r²SCAN run on trigonal Zr2SSe3 [P3m1] (remark: doubtful: it includes the strain energy of another functional's geometry) finished: energy of formation = -1.63 eV/atom
rVV10 run on HfPtSe4 [P2/m] finished: bulk modulus = 38 GPa
DFT-LDA run on tetragonal TiHf3N4 [I4/mmm] finished: density of states within about 0.2 eV of the Fermi level = 0.356 states/eV per atom
GGA-PBEsol run on orthorhombic Ti5HfSi6 [Pmmm] finished: volume = 14.7 Å³/atom
HSE run on trigonal Ge2SbBiTe5 [P3m1] finished: calculated smallest direct gap = 0.686 eV
LAK run on monoclinic Al4GeO8 [C2/m] (remark: doubtful: it includes the strain energy of another functional's geometry) finished: energy of formation = -3.02 eV/atom
DFT-LDA run on orthorhombic SnCa3Se4 [Pmmm] finished: calculated band gap = 0.94 eV
PET-MAD-S 1.6+D3(BJ) (machine-learned potential) run on monoclinic Bi2Sb4Se2Te7 [C2/m], +2.4% uniaxial strain along [010] finished: volume = 32.5 Å³/atom
MS2 run on 3R-WS2, -3.6% biaxial strain in the (0001) plane, other dimensions held finished: hole mass (harmonic mean over directions) = 0.740 m_e; vs measured: WS2 (single-layer 2H, P63/mmc): hole mass 0.45 m_e (monolayer, doped, 85 K, ARPES)
PET-OMat-S (machine-learned potential) run on trigonal NbTaN2 [P3m1] finished: elastic constant C11 = 208.5 GPa, elastic constant C12 = 198.1 GPa, elastic constant C13 = 198.3 GPa, elastic constant C33 = 426.5 GPa, elastic constant C44 = -66.58 GPa
PET-OMAD-S (machine-learned potential) run on Zn2AgBiO4 [Pmc21], +4.5% biaxial strain in the (001) plane, other dimensions held finished: energy relative to the unstrained cell = 30.37 meV/atom, mean in-plane stress, positive in tension = 7.044 GPa
GGA-PBE run on delta-MoN [P6_3mc], +2% uniaxial strain along [0001] finished: lattice constant a = 5.712 Å, lattice constant c = 5.786 Å, density = 8.934 g/cm³, mean distance to the nearest neighbour = 2.158 Å, shortest distance from Mo to its first shell of neighbours = 2.138 Å, longest distance from Mo to its first shell of neighbours = 2.251 Å; vs measured: unstrained MoN (hexagonal): density 9.2 g/cm³ (298 K); unstrained MoN (hexagonal, N superlattice, P63mc): a = 5.725, c = 5.608 Å
HSEsol run on hexagonal Ga2SeS [P-6m2], at 2 GPa finished: calculated smallest direct gap = 1.974 eV
PBE+U run on monoclinic Nb2FeMg2O8 [C2/c] finished: energy of formation = -2.86 eV/atom
r²SCAN run on TiSb [Fm-3m] finished: density of states within about 0.2 eV of the Fermi level = 1.042 states/eV per atom, mean Fermi velocity = 3.619 10⁵ m/s, energy relative to the P63/mmc structure = 185.5 meV/atom
GGA-PBEsol run on Sr2MgWSe6 [I4/m] finished: volume = 24.6 Å³/atom
GGA-PBE run on tetragonal NiIrFe2 [P4/mmm] (remark: doubtful) finished: net moment = 1.85 μB/atom
PBE0 run on rhombohedral GaInO3 [R3c], +0.8% biaxial strain in the (0001) plane finished: calculated smallest direct gap = 4.083 eV; vs measured: unstrained GaInO3 (β-Ga2O3 type, C2/m): band gap 3.3 eV (approximate)
optB86b-vdW run on ε-In2S3 finished: calculated band gap = 0.17 eV; vs measured: In2S3 (I41/amd): band gap 2.1 eV
SevenNet-l3i5 (machine-learned potential) run on monoclinic Sn2HfGeO8 [Pm] finished: shear modulus (Hill average) = 42.68 GPa, Young's modulus (Hill average) = 117.2 GPa, Poisson's ratio (Hill average) = 0.372, longitudinal speed of sound in a polycrystal = 5.749 km/s, transverse speed of sound in a polycrystal = 2.593 km/s, elastic Debye temperature = 366.2 K
MACE-MPA-0 (machine-learned potential) run on In2GaAs2Sb [P-3m1], -0.8% biaxial strain in the (0001) plane finished: volume = 23.5 Å³/atom
GGA-PBEsol run on monoclinic Al2Ga2SiO8 [C2/m] finished: shear modulus (Hill average) = 90.69 GPa, Young's modulus (Hill average) = 233.6 GPa, Poisson's ratio (Hill average) = 0.288, longitudinal speed of sound in a polycrystal = 8.325 km/s, transverse speed of sound in a polycrystal = 4.543 km/s
EAM (force field) run on orthorhombic MoTi [Cmmm], +1% biaxial strain in the (001) plane (remark: doubtful: it relaxed to a cell whose proportions differ from the given one's by over 8%) finished: volume = 16.7 Å³/atom
HSE06@PBE run on rhombohedral ZnBaF4 [R-3m] finished: calculated smallest direct gap = 6.531 eV